Computed values

Compound	Symmetry	Case	Functional	Remark	Result	measured
Ga2RuIr	Fm-3m	-	MACE-MPA-0 (machine-learned potential)	-	bulk modulus B 227 GPa	-
ordered Mg0.875Zn0.125	P-6m2	+0.5% uniaxial strain along [1-100]	BEEF-vdW	-	V/N 21.8 Å³/atom	-
Mg2Cd2SSe2Te	Amm2	-	PBEsol	-	orientationally averaged effective hole mass (harmonic average) 0.331 m0	-
PbSi2C2	R3m	-	HSE06	-	DOS within ~0.2 eV of EF 0.130 states/eV per atom	-
KCu4S3	P4/mmm	+1% biaxial strain in the (001) plane	HSE06	doubtful: the k-mesh, or the interpolation on it, may be too coarse	DOS within ~0.2 eV of EF 0.361 states/eV per atom; ΔE vs. the undeformed cell 1.128 meV per atom; average of the two in-plane principal stresses (tension taken as positive) 0.436 GPa	-
LiCd2GaS4	I-4	+4.5% biaxial strain in the (001) plane, other dimensions held	HSEsol	-	calculated minimum direct band gap 2.487 eV	-
fcc Fe	Fm-3m	-0.5% uniaxial strain along [110]	PBEsol	-	V/N 9.9 Å³/atom	unstrained Fe (Fm-3m): volume = 11.89 Å³/atom (diffraction)
ReVS2Se2	P-6m2	-	rVV10	-	magnetization M 0.04 μ_B/atom	-
SrMnP	P4/nmm	at 4.5 GPa	PBEsol+SOC	-	magnetization M 0.52 μ_B/atom	-
MgSnP2O8	C2/m	-	WC	doubtful: it includes the strain energy of another functional's geometry	formation energy per atom -2.16 eV atom⁻¹	-
NbTaInC	P-3m1	-	PBEsol	-	bulk modulus B 181 GPa	-
D03 trimanganese silicide	-	-0.5% uniaxial strain along [111]	v2-sregTM	-	DOS within ~0.2 eV of EF 0.561 states/eV per atom; avg. Fermi velocity vF 2.432 10⁵ m/s; spin polarization ratio near the Fermi energy -58.11 %; maximum atom-resolved spin moment 1.469 μB	unstrained Mn3Si (Fm-3m): ordered moment = 1.72 μB (single crystal, for Mn, single-crystal neutron diffraction)
V4TiSSe9	P3m1	-	r2SCAN+rVV10	doubtful; without LO-TO splitting	ω_max(Γ) 379 1/cm	-
GdSBr	P4/nmm	-	B3PW91	-	magnetization M 2.33 μ_B/atom	-
EuPd5	F-43m	-	r2SCAN	-	V/N 17.6 Å³/atom	-
Sc2GeO4	Fd-3m	at 16 GPa	HSE06	-	V/N 12.0 Å³/atom	-